Computed values

[SOGGA11] Nb4Co (space group I4/m): mean atomic volume = 16.5 Å3/atom
[PET-MAD-S 1.6 (machine-learned potential)] Sr₂CuZn (space group Amm2): mean atomic volume = 30.3 Å3/atom
[DFT (PBEsol)] Pd₈TeS (space group P4̄), -1.6% biaxial strain in the (001) plane: mean atomic volume = 15.4 Å3/atom
[HSE06 hybrid DFT] Mo₄W₅ (space group P3̄m1): mean atomic volume = 15.6 Å3/atom
[r2SCAN meta-GGA] Au₂SiSe₃ (space group Imm2): mean atomic volume = 24.4 Å3/atom
[Tersoff (force field)] B3 zinc(II) oxide, +1.2% uniaxial strain along [001]: mean atomic volume = 11.8 Å3/atom; vs measured: unstrained ZnO (P63mc): volume = 11.90 Å³/atom (293 K, diffraction)
[DFT-LDA] ZnSiN₂ (zinc silicon nitride) (space group R3̄m): mean atomic volume = 8.4 Å3/atom
[r2SCAN meta-GGA] Cd₃MnSe₄ (space group R3m) (remark: not the ground state): mean atomic volume = 28.0 Å3/atom
[PET-OMat-S (machine-learned potential)] In₂AlP₂As (space group I4̄m2): mean atomic volume = 25.3 Å3/atom
[DFT (PBEsol)] Sr8RuRh3 (space group Pm-3m): mean atomic volume = 30.8 Å3/atom
[DFT (PBEsol)] BeZn3Se3Te (space group R3m): mean atomic volume = 22.4 Å3/atom
[r2SCAN meta-GGA] Sn₂GeSi₉ (space group P3m1): mean atomic volume = 22.5 Å3/atom
[AM05] Hf2AlC MAX phase (space group P63/mmc): mean atomic volume = 16.2 Å3/atom
[r2SCAN meta-GGA] BeMgCd₂Te₃Se (space group Cm): mean atomic volume = 29.6 Å3/atom
[DFT (PBEsol)] Li₂AgIrCl₆ (space group P3̄m1): mean atomic volume = 27.8 Å3/atom
[HSE06+D3] Hf₂SnS₄Se₂ (space group P3̄m1): mean atomic volume = 24.1 Å3/atom
[r2SCAN meta-GGA] ReNiB₂ (space group Amm2): mean atomic volume = 9.0 Å3/atom
[r2SCAN+D3(BJ)] CH₂ClF (HCFC-31) (space group P2₁), at 4 GPa: mean atomic volume = 10.3 Å3/atom; vs measured: CH2ClF (P21) at ambient pressure: volume = 13.39 Å³/atom (30 K, diffraction)
[r2SCAN+SOC] TiRh₂In (space group Fm3̄m): mean atomic volume = 15.5 Å3/atom
[DFT (PBEsol)] NaMgBN2 (space group I-4m2), -1.5% uniaxial strain along [001]: mean atomic volume = 14.7 Å3/atom
[DFT (PBEsol)] GeS₂ (germanium(IV) sulfide) (space group I4̄2d): mean atomic volume = 23.3 Å3/atom; vs measured: volume = 22.88 Å³/atom (diffraction)
[PET-OMat-S (machine-learned potential)] Zr₄IrGa (space group I422): mean atomic volume = 20.2 Å3/atom
[AM05] NiGa₂Al₆ (space group P6̄2m): mean atomic volume = 15.7 Å3/atom
[PET-OMat-S (machine-learned potential)] BeCd₂S₃ (space group P3m1): mean atomic volume = 22.0 Å3/atom
[DFT (PBEsol)] Ba2SrCu6Ga3 (space group C2/m): mean atomic volume = 21.3 Å3/atom
[HSE06 hybrid DFT] Ta₃Nb₃Ru₂ (space group I4mm): mean atomic volume = 16.7 Å3/atom
[r2SCAN meta-GGA] PbBiVO₅ (space group P1̄): mean atomic volume = 16.0 Å3/atom
[DFT (PBEsol)] CuO (space group P42/mmc), -1.6% uniaxial strain along [100]: mean atomic volume = 10.6 Å3/atom; vs measured: unstrained CuO (C2/c): volume = 10.13 Å³/atom (diffraction)
[r2SCAN+rVV10] BaO (barium monoxide) (space group P6₃mc): mean atomic volume = 23.9 Å3/atom
[DFT (PBEsol)] B1 magnesium selenide, +1.2% uniaxial strain along [001]: mean atomic volume = 20.3 Å3/atom
[SevenNet-0+D3(BJ) (machine-learned potential)] Sc₄Al₃InO₁₂ (space group P1̄): mean atomic volume = 10.0 Å3/atom
[PET-OMAD-S (machine-learned potential)] CdSnSTe (space group Pmm2): mean atomic volume = 27.1 Å3/atom